## SnO2 (P3_221, no. 154)
LDA results
computed smallest direct gap: 1.782 eV
expt.: SnO2 (P42/mnm): band gap = 3.6 eV (300 K, optical)

## SnGeSi2O8 (Pm), +0.75% biaxial strain in the (001) plane
HSE06@PBE results
computed smallest direct gap: 4.138 eV

## Ga5P2As2Sb (Cm, no. 8), -4.5% biaxial strain in the (001) plane
PBEsol results
remark: doubtful: the gap is so narrow that the bands may be crossed or inverted
computed smallest direct gap: 0.448 eV

## rock-salt CsF
GW (G0W0 from PBE) results
computed smallest direct gap: 8.587 eV

## AlN (P6_3/mmc, no. 194)
vdW-DF2 results
computed smallest direct gap: 2.869 eV
expt.: AlN (F-43m): smallest direct gap = 5.93 eV (film, spectroscopic ellipsometry)

## ordered HgS0.8Se0.2 (I-4m2, no. 119)
PBE0 results
computed smallest direct gap: 0.508 eV

## LaAgO2 (R-3m, no. 166), +2% uniaxial strain along [0001]
LDA results
computed smallest direct gap: 3.061 eV

## ScInO3 (R32, no. 155), +3% biaxial strain in the (0001) plane
HSE06 results
computed smallest direct gap: 4.218 eV

## ordered In0.5Al0.5N (P3m1, no. 156)
LDA results
computed smallest direct gap: 0.352 eV
expt.: In0.5Al0.5N (alloy, wurtzite, P63mc): optical gap = 2.56 eV (film, sputtered on sapphire, degenerate n-type 10^20-10^21 cm-3, Burstein-Moss shifted)

## ordered Si0.5Ge2.5N4 (Pm, no. 6), +2.25% shear strain between [010] and [001]
GLLB-SC results
computed smallest direct gap: 4.183 eV

## Pb2ZrTiO6 (P4mm, no. 99)
PBE results
computed smallest direct gap: 1.983 eV

## ordered ZnS0.6Se0.4 (I-4m2, no. 119)
r2SCAN results
computed smallest direct gap: 2.245 eV

## GeTiO3 (Amm2)
r2SCANh results
computed smallest direct gap: 3.355 eV

## Ba3ZrTi2O9 (P-3m1, no. 164)
PBEsol results
computed smallest direct gap: 2.294 eV

## rock-salt PbS
PBEsol results
computed smallest direct gap: 0.194 eV
expt.: smallest direct gap = 0.41 eV (rocksalt, 300 K, direct)

## BaZrO2Cl2 (P4mm, no. 99), at 16 GPa
GLLB-SC results
computed smallest direct gap: 4.880 eV

## CdGeCS (Pmm2)
r2SCAN results
computed smallest direct gap: 0.163 eV

## cubic perovskite TlGeI3
HSE06@PBE results
computed smallest direct gap: 0.584 eV

## NaCl-type CaSe
HSE06@PBE results
computed smallest direct gap: 4.175 eV
expt.: smallest direct gap = 4.9 eV (at an unstated temperature)

## MgZn2O3 (P3m1, no. 156), +1.5% biaxial strain in the (10-10) plane
HSE06@PBE results
computed smallest direct gap: 2.894 eV
expt.: MgZn2O3 (alloy, P63mc): band gap = 3.99 eV (film, optical transmission)

## 1T-HfS2 (P-3m1, no. 164), +1% uniaxial strain along [1-100]
GW (G0W0 from PBEsol) results
computed smallest direct gap: 2.722 eV

## ZrSSe (P-3m1)
SCAN results
computed smallest direct gap: 0.938 eV

## InSc2N3 (P3m1, no. 156)
r2SCAN results
computed smallest direct gap: 2.226 eV

## LuVS4 (I4_1/amd, no. 141), -3% uniaxial strain along [110]
r2SCAN results
computed smallest direct gap: 0.894 eV

## ZnCdSn2O6 (R3, no. 146)
PBE results
computed smallest direct gap: 1.172 eV

## cubic perovskite PbSnO3 (Pm-3m, no. 221), at 2.5 GPa
GW (G0W0 from PBE) results
computed smallest direct gap: 4.015 eV
expt.: PbSnO3 (Fd-3m) at ambient pressure: band gap = 2.8 eV (powder, UV-vis diffuse reflectance)

## GeBiSbS4 (R3m, no. 160)
HSE06 results
computed smallest direct gap: 0.376 eV

## ordered Mg0.5Zn0.5Te (R3m, no. 160)
GW (G0W0 from PBE) results
computed smallest direct gap: 2.418 eV

## wurtzite Si0.5Ge0.5
HSE06@PBE results
computed smallest direct gap: 0.993 eV

## Pb3ZrTi2O9 (Cmm2, no. 35), +3.6% uniaxial strain along [010]
PBEsol results
computed smallest direct gap: 2.556 eV

## ordered W0.5Mo0.5S2 (P-3m1, no. 164), +1% biaxial strain in the (0001) plane
PBE+D3(BJ) results
computed smallest direct gap: 1.416 eV
expt.: unstrained W0.5Mo0.5S2 (alloy, 2H, P63/mmc): smallest direct gap = 1.94 eV (80 K, reflectance spectroscopy)

## GeSi3 (R3m)
PBE+SOC results
computed smallest direct gap: 1.110 eV